{"compound": "Zr₁₃Sc₃", "space_group": "Amm2, #38", "method": "DFT-r2SCAN", "V/N [Å³/atom]": 24}
{"compound": "Zn₃Au₅Ag₂", "space_group": "C2/c, #15", "method": "DFT-r2SCAN", "V/N [Å³/atom]": 17}
{"compound": "Sc₃S₄", "space_group": "C2/m, #12", "method": "DFT-r2SCAN", "V/N [Å³/atom]": 21}
{"compound": "Co₃Sc₂Si", "space_group": "R3̄m, #166", "method": "DFT-r2SCAN", "V/N [Å³/atom]": 14, "measured": "Co3Sc2Si (P63/mmc): volume = 13.96 Å³/atom (diffraction)"}
{"compound": "C10H13ClO2", "space_group": "P21", "method": "r²SCAN+rVV10", "V/N [Å³/atom]": 9}
{"compound": "In₂Cs₃Cl₆", "space_group": "I4/mmm, #139", "method": "r²SCAN+rVV10", "V/N [Å³/atom]": 33}
{"compound": "Zn₄Fe₅", "space_group": "I4/mmm, #139", "method": "DFT-r2SCAN", "V/N [Å³/atom]": 13}
{"compound": "ULiI₆", "space_group": "P3̄1m, #162", "method": "r²SCAN+rVV10", "V/N [Å³/atom]": 40}
{"compound": "Cr2Se3S", "space_group": "P3m1", "method": "r²SCAN+rVV10", "V/N [Å³/atom]": 19}
{"compound": "PuMnCl₅", "space_group": "C2/c, #15", "method": "r²SCAN+U+rVV10", "V/N [Å³/atom]": 30}
{"compound": "IrNi₁₄Mg", "space_group": "Amm2, #38", "method": "DFT-r2SCAN", "V/N [Å³/atom]": 11}
{"compound": "C₅H₅ON₃", "space_group": "P1̄, #2", "method": "r²SCAN+rVV10", "V/N [Å³/atom]": 9, "measured": "volume = 9.62 Å³/atom (122 K, diffraction)"}
{"compound": "IrRu₃Sc₂", "space_group": "P6₃/mmc, #194", "method": "DFT-r2SCAN", "V/N [Å³/atom]": 16}
{"compound": "Cs2MgZnCl6", "space_group": "R-3m", "method": "r²SCAN+rVV10", "V/N [Å³/atom]": 26}
{"compound": "Zn₂Ag₃Cu₃", "space_group": "Amm2, #38", "method": "DFT-r2SCAN", "V/N [Å³/atom]": 14}
{"compound": "Bi₂La₂O₇", "space_group": "P2₁, #4", "method": "DFT-r2SCAN", "V/N [Å³/atom]": 16}